First-principles data

r2SCAN predicts that Al3RuSc2 (space group P6_3/mmc, hexagonal) has a volume per atom of 17 A^3/atom.
r2SCAN gives Ge2Se3 (space group R-3m, rhombohedral) an E_f of -0.2 eV/atom.
r2SCAN gives Li2GeSe3 (space group Cmc21) a net spin moment of 0.0 μ_B/atom.
r2SCAN+rVV10 predicts that 3R-InSe has an E_f of -0.7 eV/atom. When it is measured, the formation enthalpy is -118 kJ/mol, or -0.611 eV per atom (at 298 K).
r2SCAN, for the best-conducting or the mean polarisation gives VO2(M1) (space group P21/c) a lowest plasmon resonance energy (max-conductivity or avg. polarization) of 1.69 eV.
r2SCAN gives defect chalcopyrite Al2HgTe4 an E_f of -0.5 eV/atom.
r2SCAN gives AuIrTh2 (space group R-3m, rhombohedral) a net spin moment of 0.0 μ_B/atom.
r2SCAN+rVV10 predicts that InBiS3 (space group Pnma, orthorhombic) has a compression modulus of 44 GPa.
r2SCAN predicts that AuNa2KO2 (space group Pnnm, orthorhombic) has an E_f of -1.2 eV/atom.
r2SCAN gives the (101) surface of KNaLaNbO5 (space group P4/nmm) a surface energy of 0.6 J m⁻².
r2SCAN gives Zn2BaSb2(101) (space group Pnma, orthorhombic) a surface energy of 0.5 J m⁻².
r2SCAN predicts that AlAg2Pd2 (space group I4/mmm, tetragonal) has a current spin polarisation (positive for majority spin) of 0.00 %, a smallest principal value of the plasma frequency tensor of 6.22 eV, a largest principal value of the plasma frequency tensor of 7.58 eV, a resistivity–MFP product of 12.8 10⁻¹⁶ Ω m², a ρλ along the best axis of 11.0 10⁻¹⁶ Ω m² and a resistivity × electron MFP, worst axis of 13.9 10⁻¹⁶ Ω m².
r2SCAN+U predicts that Mo5VCu6AgO24 (space group P1, triclinic) (remark: the magnetic order is undecided) has a net spin moment of 0.0 μ_B/atom.
r2SCAN predicts that CsCu3TiSe4 (space group P2) has an E_f of -0.9 eV/atom.
r2SCAN+rVV10 predicts that Sc5RbTe8 (space group C2/m, monoclinic) has a volume per atom of 31 A^3/atom.
r2SCAN+rVV10 gives Nb4LaNaO12(112) (space group I4/mmm, tetragonal) a surface energy of 1.1 J m⁻².